Calculated properties

| Formula | Space group | System | Theory | Remark | Result | experiment |
|---|---|---|---|---|---|---|
| HfCuZn | P-6m2 | - | v2-sregTM | - | near-Fermi-level density of states (DOS, window half-width ≈ 0.4 eV) 0.741 states/eV per atom | - |
| WCo | R-3m | (11-20) surface plane, film thickness 5.4 Å | PBEsol+SOC | - | near-Fermi-level density of states (DOS, window half-width ≈ 0.2 eV) 1.352 states/eV per atom; maximum local spin moment 0.819 μB; maximum absolute m_orb over all atomic sites 0.056 μB | - |
| Cs2TiF6 | Fm-3m | (110) surface plane, film thickness 9.5 Å | HSE06 | - | calculated min. direct gap 7.097 eV | - |
| SiAsS | - | neutral Si vacancy in a sheet, 36-atom cell | HSE06 | - | calculated largest E_g near the Fermi energy 1.254 eV; calculated energy gap between occupied and unoccupied states 0.929 eV | - |
| Sr2Pd3AsP2 | Immm | neutral strontium vacancy (VSr) (next to 4 As, 2 P and 8 Pd), calculated in a cell of 32 atoms | r2SCAN+SOC | - | near-Fermi-level density of states (DOS, window half-width ≈ 0.4 eV) 0.414 states/eV per atom | - |
| SnSi4 | Cm | Ge substituting for Si (site 2 of 5), 1 in 24 | PET-MAD-S 1.6 (machine-learned potential) | - | energy of substitution 0.0 eV | - |
| ReNi4 | I4/m | - | HISS+SOC | - | calculated bandgap energy 0.0 eV | - |
| 1T-TiSe2 | P-3m1 | cadmium incorporated on the titanium sublattice (CdTi), on 1 of 9 sublattice sites | r2SCAN+D3(BJ) | - | energy of substitution 4.0 eV | - |
| SiSn | P3m1 | neutral tin vacancy (VSn) (site 4 of 4), calculated in a cell of 32 atoms | HSE06 | - | calculated energy gap between occupied and unoccupied states 0.000 eV | - |
| ZnSb2 | P21/c | (100) surface plane, film thickness 9.8 Å | vdW-DF2 | - | VBM depth below vacuum 4.4 eV | - |
| Ca3YZr2N6 | C2/m | (010) surface plane, film thickness 15.1 Å | r2SCAN | - | near-Fermi-level density of states (DOS, window half-width ≈ 0.2 eV) 0.460 states/eV per atom | - |
| In4Ga3P6As | Imm2 | antimony incorporated on the phosphorus sublattice (SbP) (site 6 of 6), on 1 of 12 sublattice sites | r2SCAN+SOC | doubtful: it includes the strain energy of another functional's geometry | energy of substitution 0.7 eV | - |
| BaCa2LaNi | P4/mmm | - | r2SCAN | - | lattice parameter a 5.912 Å; c lattice constant 5.334 Å | - |
| HfAgZn | I4mm | - | HSE06 | - | calculated bandgap energy 0.0 eV | - |
| Co4PdAl5 | P4/mmm | (110) surface, 4.0 Å film | HSE06 | - | calculated bandgap energy 0.0 eV | - |
| RbCuC2 | P42/mmc | nitrogen incorporated on the carbon sublattice (NC), on 1 of 16 sublattice sites | r2SCAN | - | energy of substitution -0.6 eV | - |
| BaZrO3 | I4/mcm | - | CHGNet 0.3.0 (machine-learned potential) | doubtful | V/N 15 Å³/atom | BaZrO3 (Pm-3m): volume = 14.73 Å³/atom (diffraction) |
| RhAuCuZn | F-43m | (110) surface plane, film thickness 10.6 Å | PET-OMAD-S (machine-learned potential) | - | surface energy σ 1.5 J/m^2 | - |
| Zr4S3OH4Br4 | R3m | - | SevenNet-l3i5+D3(BJ) (machine-learned potential) | - | Hill-averaged shear modulus G_H 18.40 GPa; aggregate Young's modulus Y (VRH) 49.00 GPa; elastic modulus C11 160.2 GPa; elastic modulus C12 86.73 GPa; elastic modulus C13 11.80 GPa; elastic modulus C33 37.45 GPa | - |
| BaPt2InSn | P21/m | (010) surface plane, film thickness 7.0 Å | HSE06 | - | near-Fermi-level density of states (DOS, window half-width ≈ 0.2 eV) 0.395 states/eV per atom | - |
| Ga3Al2N2As3 | R3m | (11-20) surface, 3.7 Å film | PET-OMAD-S (machine-learned potential) | - | surface energy σ 0.2 J/m^2 | - |
| BaSr | - | (001) film, about 10 Å thick, with europium in place of the outermost strontium | HSE06 | - | calculated bandgap energy 0.0 eV | - |
| Sc2SbSe | Pnma | - | optPBE-vdW | - | near-Fermi-level density of states (DOS, window half-width ≈ 0.4 eV) 0.535 states/eV per atom | - |
| Zn3Mo2O9 | P21/m | Ag substituting for Zn (site 3 of 3), 1 in 6 | LDA | - | total spin magnetic moment of the cell 1 μB; maximum local spin moment 0.424 μB | - |
| TiCo2Al | Imm2 | - | LDA | - | near-Fermi-level density of states (DOS, window half-width ≈ 0.2 eV) 0.628 states/eV per atom; Fermi-surface average of v_F 2.827 10⁵ m/s | - |
| RbLiSnCl6 | P312 | (11-20) surface plane, film thickness 13.0 Å | PBEsol | - | electron affinity (EA) 5.1 eV | - |
| InGa2AlAs4 | I-4 | neutral gallium vacancy (VGa) (site 1 of 2), calculated in a cell of 32 atoms | optB88-vdW | - | calculated largest E_g near the Fermi energy 0.409 eV; calculated energy gap between occupied and unoccupied states 0.000 eV | - |
| Te2Se | R3m | - | TASK | doubtful | conduction-band effective mass 0.18 m_e | - |
| CoPt | P4/nmm | (001) surface plane, film thickness 14.4 Å | PBEsol+DMFT | - | largest screened d-shell local moment in the paramagnetic phase 1.262 μB; largest instantaneous d-shell magnetic moment 1.779 μB; quasiparticle mass renormalization 3.085 | - |
| BaCaMg | C2/m | - | r2SCAN | - | lattice parameter a 12.24 Å; cell parameter along the b axis 7.107 Å; c lattice constant 7.489 Å | - |
| B19 WIr | - | (110) surface plane, film thickness 8.2 Å | vdW-DF-C09 | doubtful: it includes the strain energy of another functional's geometry | surface energy σ 4.2 J/m^2 | - |
| Cs2PbBrI3 | Immm | (100) surface, 8.8 Å film | MACE-MPA-0 (machine-learned potential) | - | surface energy σ 0.1 J/m^2 | - |